DFT results

compound; symmetry; case; method; remark; result; expt.
Hf2 N4 Nb1 Zr1; P2/m, no. 10; +2.4% equibiaxial strain in (001), other strain components zero; PBE; -; calculated bandgap 0.00 eV; -
tungsten phosphide; Fm3̄m, no. 225; at 2.5 gigapascals; optB86b-vdW; -; "density of states N(E) averaged over approximately E_F ± 0.2 eV 1.095 states/eV per atom; ΔH relative to the WC structure type 822.4 meV atom⁻¹"; -
AlTaO4; Cmmm; +3.6% shear strain between [100] and [001]; optB88-vdW; -; calculated lowest direct bandgap 1.909 eV; -
Ga3 In3 S2 Se4; Cm, no. 8; -; r2SCAN+D3(BJ); -; "min. Se–1NN distance 2.431 angstrom; d_max from Se to its first coordination shell 2.633 angstrom"; -
Bi2 Ge1 Te4; -; atomically thin sheet, strained +3% along both in-plane axes; PBEsol; -; ionisation energy 5.34 eV; -
Cd1 O6 Sn3 Zn2; P4mm, no. 99; -; HSE06@PBE; -; calculated lowest direct bandgap 1.462 eV; -
Ge2Si3C5; P3m1; +3% biaxial strain in the (0001) plane, other dimensions held; PET-OMat-S (machine-learned potential); -; "strain energy 30.42 meV atom⁻¹; average in-plane stress (tensile positive) 13.52 GPa"; -
Zn2SeTe; R3m; -; PET-OMAD-S+D3(BJ) (machine-learned potential); -; cell volume per atom 24.3 A^3/atom; -
Al1 Ga1 N6 Sc4; C2, no. 5; lattice fixed to that of Sc₄AlInN₆; r2SCAN; doubtful; effective mass of electrons 0.40 m0; -
NbTa5IrPt; Pmm2; +1% biaxial strain in the (100) plane; LAK; -; density of states N(E) averaged over approximately E_F ± 0.2 eV 0.699 states/eV per atom; -
GeSi7; R3m; -; PBEsol; -; effective mass of electrons 0.26 m0; -
2H-silicon carbide; P6₃mc, no. 186; (0001) biaxial strain, ε = +1.5%; PBE; -; "cell parameter a 3.136 angstrom; lattice constant c 5.058 angstrom; density 3.091 g/cm³; ⟨d_NN⟩ 1.909 angstrom; min. C–1NN distance 1.909 angstrom; d_max from C to its first coordination shell 1.914 angstrom"; "unstrained SiC (2H (wurtzite), P63mc): a = 3.08, c = 5.05 Å; unstrained SiC (2H wurtzite, P63mc): density = 3.2 g/cm³ (single crystal, X-ray density, X-ray diffraction)"
NiAs; F-43m; -; PBEsol; -; cell volume per atom 17.7 A^3/atom; NiAs (P63/mmc): volume = 14.07 Å³/atom (diffraction)
Cd4Te3Se; P-43m; +0.5% biaxial strain in the (111) plane; PBE; -; "cell parameter a 6.528 angstrom; density 5.439 g/cm³; ⟨d_NN⟩ 2.778 angstrom; min. Se–1NN distance 2.728 angstrom; d_max from Se to its first coordination shell 2.732 angstrom; ε_⊥ (normal to the (111) plane) -0.395 %"; -
MoGeSi; I4mm; +1% biaxial strain in the (001) plane; LDA; doubtful; density of states N(E) averaged over approximately E_F ± 0.2 eV 0.143 states/eV per atom; -
trinickel silicide; Pm3̄m, no. 221; (001) biaxial strain, ε = +1%; PET-OMat-S (machine-learned potential); without LO-TO splitting; highest optical phonon frequency at Γ 317 cm⁻¹; -